Computed values

compound & symmetry & case & method & mean atomic volume [Å³ per atom] & experiment \\
\hline
In8Ga6O21 & P63/m & - & r2SCAN meta-GGA & 11.8 & - \\
MoB$_{2}$O$_{6}$ & P2$_{1}$, no. 4 & - & r2SCAN+U+rVV10 & 11.9 & - \\
AgBiS2 & P-3m1 & no spin & r2SCAN+rVV10 & 24.1 & - \\
ErAgSe$_{2}$ & P2$_{1}$2$_{1}$2$_{1}$, no. 19 & - & r2SCAN meta-GGA & 24.3 & volume 24.79 Å³/atom (diffraction) \\